Simulation summary

HSE06 predicts that Ta substituting for Al in AgAlO2 (Pna21) (1 in 8) has a calculated maximum gap around the Fermi energy of 1.526 eV and a calculated electronic gap between occupied and empty levels of 1.526 eV. Experiment gives undoped AgAlO2 (Pna21) a band gap of 2.95 eV (powder).
LDA gives a Rh substitutional on As (RhAs) in beta-arsenic telluride (on 1 of 14 sublattice sites) a calculated maximum gap around the Fermi energy of 0.298 eV and a calculated electronic gap between occupied and empty levels of 0.298 eV. Experimentally, undoped As2Te3 (C2/m) has a band gap of 1.0 eV (298 K).
DD-RSH-CAM gives a neutral Te vacancy in Hg2TeBr3 (P21/c) (24-atom cell) a calculated maximum gap around the Fermi energy of 2.932 eV and a calculated electronic gap between occupied and empty levels of 2.932 eV. Measurements on undoped Hg2TeBr3 (P21/c) find a band gap of 2.03 eV (optical absorption edge).
AM05 gives a P substitutional on O (PO) (2-fold site) in lithium niobate (No. 6) (on 1 of 18 sublattice sites) (remark: doubtful) a calculated maximum gap around the Fermi energy of 0.519 eV. When undoped LiNbO3 (trigonal, R3c) is measured, the band gap is 4.2 eV (single crystal).
rMS-RPBEl predicts that Bi2O3 (Pbcn) has a calculated maximum gap around the Fermi energy of 2.129 eV and a calculated electronic gap between occupied and empty levels of 2.129 eV. Measurements on Bi2O3 (α, monoclinic, P21/c) find a band gap of 2.85 eV.
PBE0-1/3 gives 3R-YCuO2 a calculated maximum gap around the Fermi energy of 5.615 eV and a calculated electronic gap between occupied and empty levels of 5.615 eV. In experiments on YCuO2 (phase not stated), the optical gap is 3.5 eV.
HSE06 predicts that a Sn substitutional on Sb (SnSb) (site 3 of 4) in HgGa4Sb4Te (No. 160) (on 1 of 16 sublattice sites) has a calculated maximum gap around the Fermi energy of 0.384 eV and a calculated electronic gap between occupied and empty levels of 0.000 eV.
HSE06 predicts that a P substitutional on S (PS) (site 1 of 3) in La3MnGaS7 (lanthanum manganese gallium sulfide) (No. 173) (on 1 of 14 sublattice sites) (remark: not the ground state) has a calculated maximum gap around the Fermi energy of 2.005 eV, a calculated electronic gap between occupied and empty levels of 0.000 eV, a net spin magnetic moment per cell of 9 μ_B and a maximum atom-resolved spin moment of 4.327 μ_B.
HISS predicts that Hf2ZrTiO8 (hafnium zirconium titanium oxide) (No. 111) has a calculated maximum gap around the Fermi energy of 6.083 eV and a calculated electronic gap between occupied and empty levels of 6.083 eV.
HSE06 gives Ga substituting for Ge (site 1 of 3) in Sn2Ge3Te5 (R3m) (8.33% Ga) a calculated maximum gap around the Fermi energy of 0.397 eV and a calculated electronic gap between occupied and empty levels of 0.000 eV.
HSE06 predicts that In4Ga2P3Sb3 (P1) has a calculated maximum gap around the Fermi energy of 0.795 eV and a calculated electronic gap between occupied and empty levels of 0.795 eV.
PBE0-1/3 predicts that Sc3In2AlN6 (scandium indium aluminum nitride) (No. 164) has a calculated maximum gap around the Fermi energy of 4.126 eV and a calculated electronic gap between occupied and empty levels of 4.126 eV.
vdW-DF3-opt2 gives RbCl2 (rubidium chloride) (No. 139) a calculated maximum gap around the Fermi energy of 2.139 eV and a calculated electronic gap between occupied and empty levels of 2.139 eV.
PBE0 gives a P substitutional on Ge (PGe) in thortveitite-type scandium pyrogermanate (on 1 of 6 sublattice sites) a calculated maximum gap around the Fermi energy of 4.426 eV, a calculated electronic gap between occupied and empty levels of 1.811 eV, a net spin magnetic moment per cell of 1 μ_B and a maximum atom-resolved spin moment of 0.206 μ_B.
PBEsol predicts that a neutral Sb-on-Te antisite defect (SbTe) (4-fold site) in a sheet of Sb2Te5 (supercell of 35 atoms) has a calculated maximum gap around the Fermi energy of 0.607 eV and a calculated electronic gap between occupied and empty levels of 0.017 eV.
HSE06 gives Zr3TiO8 (zirconium titanium oxide) (No. 121) a calculated maximum gap around the Fermi energy of 5.084 eV and a calculated electronic gap between occupied and empty levels of 5.084 eV.
LDA predicts that Ag2BiAlS4 (silver bismuth aluminum sulfide) (No. 31) has a calculated maximum gap around the Fermi energy of 1.082 eV and a calculated electronic gap between occupied and empty levels of 1.082 eV.
LDA gives a Si substitutional on In (SiIn) in BeInAlSe4 (beryllium indium aluminum selenide) (No. 82) (on 1 of 8 sublattice sites) a calculated maximum gap around the Fermi energy of 1.292 eV and a calculated electronic gap between occupied and empty levels of 0.000 eV.
RS-DDH gives Ca3Y3AgS8 (calcium yttrium silver sulfide) (No. 166) a calculated maximum gap around the Fermi energy of 1.371 eV and a calculated electronic gap between occupied and empty levels of 1.371 eV.
GW (G₀W₀@r²SCAN) gives P substituting for O (site 3 of 3) in Ca2Al2O5 (Ima2) (1 in 20) a calculated maximum gap around the Fermi energy of 2.524 eV and a calculated electronic gap between occupied and empty levels of 2.520 eV.
r2SCAN gives As substituting for S (site 1 of 2) in Pb5S3Se2 (Fmmm) (1 in 9) (remark: doubtful) a calculated maximum gap around the Fermi energy of 0.394 eV.
HSE06 gives an Al substitutional on Ge (AlGe) (site 2 of 6) in Ge8S3Se3Te2 (No. 8) (on 1 of 16 sublattice sites) a calculated maximum gap around the Fermi energy of 0.571 eV, a calculated electronic gap between occupied and empty levels of 0.571 eV, a net spin magnetic moment per cell of 1 μ_B and a maximum atom-resolved spin moment of 0.239 μ_B.
GAM predicts that a neutral Se vacancy defect (VSe) (6-fold site) in a sheet of Bi2SSe2 (supercell of 35 atoms) has a calculated maximum gap around the Fermi energy of 0.728 eV and a calculated electronic gap between occupied and empty levels of 0.728 eV.
PBEsol predicts that a neutral interstitial Li atom (Li(i)) in MgZn3Si2O8 (No. 5) (supercell of 28 atoms) has a calculated maximum gap around the Fermi energy of 2.865 eV and a calculated electronic gap between occupied and empty levels of 0.000 eV.